Simulation summary

Cl2CuH4O4Pb2 (P4mm, No. 99), biaxial ε_∥ = -2%, (001) plane / PBEsol / volume 14 Å³/atom [experimental value: unstrained Cl2CuH4O4Pb2 (P4mm): volume 14.63 Å³/atom (diffraction)]
GaIn2O6Sc (R3, No. 146) / LDA / formation energy -2.5 eV/atom
Nb3WO8 (C2/m) / PBEsol / volume 11 Å³/atom
Sr2TiSnO6 (I4/m), on the lattice of Sr2ZrSnO6 / PBEsol0 / computed band gap 4.5 eV
B2 AuCd (Pm-3m), +1% biaxial strain in the (110) plane, other dimensions held / WC / density of states within about 0.2 eV of the Fermi level 0.252 states/eV per atom / mean Fermi velocity 14.98 10⁵ m/s
AgMn3Ni2P3 (Amm2, No. 38), biaxial ε_∥ = -0.8%, (001) plane / MACE-MPA-0 (machine-learned potential) / energy relative to the unstrained cell 0.832 meV/atom / mean in-plane stress, positive in tension -1.303 GPa
Ba4Bi3NaO (I4/mcm, No. 140), +3% uniaxial strain parallel to [001] / PBEsol / volume 36 Å³/atom
TiTa2Co9 (P4/mmm) / PET-OMat-S (machine-learned potential) / bulk modulus 217 GPa
Se3SnTe5W3 (Pm, No. 6) / PBE+D3(BJ) / formation energy -0.1 eV/atom
CrPtS4 (P2/m, No. 10) / LDA / computed band gap 0.0 eV
ordered In0.8Al0.2P (R3m, No. 160), under biaxial strain of +2.4% in the (10-10) plane, other dimensions fixed / PET-OMat-S (machine-learned potential) / energy relative to the unstrained cell 13.12 meV/atom / mean in-plane stress, positive in tension 3.274 GPa
ZnMnO3 (R-3) / PBE+U / largest spin moment on one atom 3.170 μB
MnNi (R-3m, No. 166), using the MoNi cell parameters / PBE (remark: doubtful: the average over energy may be far from the value at the Fermi level itself, and can even change the other way) / density of states within about 0.2 eV of the Fermi level 1.091 states/eV per atom
SiSn (Pm-3m) / PBE / volume 21 Å³/atom
ScBN2 (P-6m2), on the lattice of AlBN2 / HSE06 / computed band gap 0.0 eV
ordered Cd0.5Zn0.5In2O4 (F-43m, No. 216), +1.5% uniaxial strain parallel to [001] / PBEsol / energy relative to the unstrained cell 0.941 meV/atom / uniaxial stress, positive in tension 1.448 GPa